Simulation summary

crystal  symmetry  theory  mean atomic volume [A^3/atom]  experiment
monoclinic In5GaAs2P4  Pm  MACE-MPA-0+D3(BJ) (machine-learned potential)  25.8  -
alpha-arsenic(III) telluride  -  SevenNet-l3i5+D3(BJ) (machine-learned potential)  27.5  volume 28.45 Å³/atom (diffraction)
CdSnAsP  I212121  r²SCAN  26.9  -
face-centered tetragonal indium metal  -  PBE  27.5  volume 26.02 Å³/atom (diffraction)
alpha-quartz silicon dioxide  -  non-SCC DFTB (tight binding)  12.3  volume 12.58 Å³/atom (diffraction)
α-MoSi2  I4/mmm  r²SCAN  13.4  volume 13.42 Å³/atom (diffraction)
cubic K2TlIn  F-43m  CHGNet 0.3.0 (machine-learned potential)  34.7  -
Ta4NbVN6  P-6  PBEsol  10.9  -
base-centered orthorhombic (BCO) NiTi  -  LDA  12.9  NiTi (P21/m): volume 13.68 Å³/atom (diffraction)
tetragonal CaPd2As2  P4/mmm  r²SCAN  19.2  -
2H β-gallium(II) selenide  -  SevenNet-l3i5+D3(BJ) (machine-learned potential)  24.6  volume 24.13 Å³/atom (diffraction)
monoclinic AgP2SbSe6  C2  MACE-MPA-0+D3(BJ) (machine-learned potential)  25.2  -
NbWMo2  Cmm2  PBE  16.4  -
monoclinic Sc2AlGa3N6  C2/m  LDA  9.6  -
tetragonal PbSnSe2  P4/nmm  PBEsol  28.0  -
BN  F-43m  SevenNet-l3i5 (machine-learned potential)  5.9  volume 5.91 Å³/atom (diffraction)
orthorhombic Mg3SeTe2  Immm  revPBE  25.8  -
monoclinic BaSrIn2O5  Cm  PBE  17.0  -
orthorhombic WReCo2P2  Pmn21  SevenNet-l3i5 (machine-learned potential)  12.1  -
trigonal Al2NP  P3m1  MACE-MPA-0 (machine-learned potential)  15.2  -
orthorhombic AuCuAl4  Cmme  EAM (force field)  17.3  -
Si4Ge3C  P-43m  PET-OMAD-S (machine-learned potential)  17.9  -
rhombohedral Cd2SSe  R3m  PBE  27.7  -
marcasite-type ruthenium diantimonide  Pnnm  PET-MAD-S 1.6 (machine-learned potential)  21.6  volume 21.05 Å³/atom (diffraction)
zinc-blende ZnS  F-43m  PET-OMat-S (machine-learned potential)  20.2  volume 20.51 Å³/atom (diffraction)
Ta3VNb2N6  P31m  TPSS  11.4  -
orthorhombic YIn2N3  Immm  PBE  13.6  -
rock-salt magnesium sulphide  Fm-3m  MACE-MPA-0 (machine-learned potential)  17.7  volume 17.61 Å³/atom (diffraction)
macedonite (lead titanium oxide)  -  PBEsol  12.6  volume 12.63 Å³/atom (diffraction)
monoclinic Ag2As2S3Se3  Cm  PET-OMat-S (machine-learned potential)  25.7  -
monoclinic NbRuO4  P21/c  MACE-MPA-0 (machine-learned potential)  10.7  -
tetragonal LiSrAl2InP4  P-42m  PBE+D3  23.6  -